{"compound": "Sc8In7IrF48", "space_group": "R-3", "method": "r²SCAN", "bulk modulus B0 [GPa]": 14}
{"compound": "Ni8GeSi7", "space_group": "P-1", "system": "H interstitial defect", "method": "r²SCAN", "E_bind (single H interstitial) [eV]": -1.04, "volume change on inserting one H atom [Å3]": 3.2, "H-induced change in net cell magnetic moment (one atom added) [μ_B]": 0.00}
{"compound": "cesium-I", "system": "(110) facet", "method": "r2SCAN+rVV10", "E_vac − EF [eV]": 2.1, "experiment": "work function 2.18 eV (bcc, single crystal, (110) face)"}
{"compound": "orthorhombic ZnSnN2", "space_group": "Pna21", "system": "(110) surface", "method": "r2SCAN+rVV10", "E_vac − EF [eV]": 5.1, "experiment": "ZnSnN2 (Pna21): work function 4.04 eV (film, (001) face, UPS)"}
{"compound": "B31 rhodium germanide", "method": "r²SCAN", "net spin moment [Bohr magnetons per atom]": 0.0}
{"compound": "MgP2", "space_group": "Pna21", "system": "Sc on P's site", "method": "r2SCAN, against HSE06's band edges", "donor level below the CBM [eV]": 1.03, "EA − EV [eV]": 2.05, "deepest defect transition level, from the nearer of the VBM and CBM [eV]": 1.02, "photon energy ħω_max at the maximum of the defect emission band [eV]": 0.46, "defect capture barrier Eb (classical) [eV]": 0.09}
{"compound": "SrCaGe", "space_group": "Pnma", "method": "G0W0 with spin-orbit coupling", "calculated Eg [eV]": 1.0}
{"compound": "V2GaC MAX phase", "method": "r²SCAN", "elongation of the equilibrium crystal shape": 1.25, "equilibrium morphology flatness": 1, "Wulff area fraction of the main facet family [%]": 48, "Wulff-averaged surface energy [J m⁻²]": 2.309, "5 nm particle formation energy [eV atom⁻¹]": -0.365, "equilibrium crystal shape (ECS) sphericity Ψ": 0.92}
{"compound": "Zn2SiS4", "space_group": "I-4", "system": "(112) surface", "method": "r2SCAN+rVV10", "surface energy σ [J m⁻²]": 0.8}
{"compound": "ZrSiO4", "space_group": "I41/amd", "method": "r²SCAN", "r2SCAN-calculated ε_inf": 3.88, "experiment": "electronic permittivity 3.84 (zircon, at optical frequencies, approximate)"}
{"compound": "Zr4N5", "space_group": "C2/m", "system": "(31-2) facet", "method": "r²SCAN", "E_vac − EF [eV]": 2.5}
{"compound": "Bi3Al5O12", "space_group": "Ia-3d", "system": "Fe on Al's site", "method": "r2SCAN, against HSE06's band edges", "donor level below the CBM [eV]": 4.07, "EA − EV [eV]": 2.78, "deepest defect transition level, from the nearer of the VBM and CBM [eV]": 1.58}
{"compound": "La3Ni2Sn3", "space_group": "Cmcm", "method": "r²SCAN", "density [g/cm³]": 7.34, "energy relative to competing phases [meV/atom]": 19, "atomisation energy per atom [eV atom⁻¹]": 4.56, "N(EF) [per eV per atom]": 0.42}
{"compound": "Mg2MnF6", "space_group": "P42/mnm", "method": "r2SCAN+rVV10", "enthalpy of formation [eV atom⁻¹]": -3.5}
{"compound": "Gd3MoO7", "space_group": "P212121", "system": "(101) facet", "method": "r2SCAN+U", "H adsorption energy at an anion site [eV]": -1.10}
{"compound": "silicon diselenide", "space_group": "P21/c", "system": "scheme: MBD, parts: layers", "method": "HSE06+MBD (on r2SCAN+rVV10's structures)", "MBD-corrected HSE06 exfoliation energy E_exf [meV/Å^2]": 11.9}
{"compound": "Ge5As2Te8", "space_group": "P-3m1", "method": "r2SCAN+D4", "sliding energy barrier [meV/Å^2]": 2.29}
{"compound": "Cu13Ge2", "space_group": "P-1", "system": "interstitial O", "method": "r²SCAN", "E_bind (single O interstitial) [eV]": 0.18, "volume change on inserting one O atom [Å3]": 13.8, "O-induced change in net cell magnetic moment (one atom added) [μ_B]": 0.00}
{"compound": "Ti4CO", "space_group": "I-4m2", "method": "r²SCAN", "net spin moment [Bohr magnetons per atom]": 0.0}
{"compound": "Ce2SnO2", "space_group": "I4/mmm", "method": "r²SCAN", "enthalpy of formation [eV atom⁻¹]": -2.7}
{"compound": "Ba5In4Bi5", "space_group": "P4nc", "method": "r²SCAN", "remark": "with most of the surface rearranged", "Wulff-averaged surface energy [J m⁻²]": 0.47, "Wulff area fraction of the main facet family [%]": 28, "equilibrium morphology flatness": 1.15, "elongation of the equilibrium crystal shape": 1, "equilibrium crystal shape (ECS) sphericity Ψ": 0.97, "5 nm particle formation energy [eV atom⁻¹]": -0.709}
{"compound": "Sr7CaSn8F48", "space_group": "Fm-3m", "method": "r2SCAN0", "enthalpy of formation [eV atom⁻¹]": -3.4}
{"compound": "Ba3AgSn3", "space_group": "C2/m", "method": "r2SCAN+rVV10", "modulus of rigidity (G) [GPa]": 18, "Young's modulus E [GPa]": 46}
{"compound": "Cd4BeTe5", "space_group": "I-4", "system": "P on the Te site", "method": "the study of a defect (r2SCAN+rVV10, against HSE06's band edges)", "mid-gap defect formation energy in the most favourable chemical-potential limit [eV]": 0.69, "ΔHf of the defect at EF = E_VBM + Eg/2 on its energetically preferred site, in its most favorable growth limit [eV]": 0.69}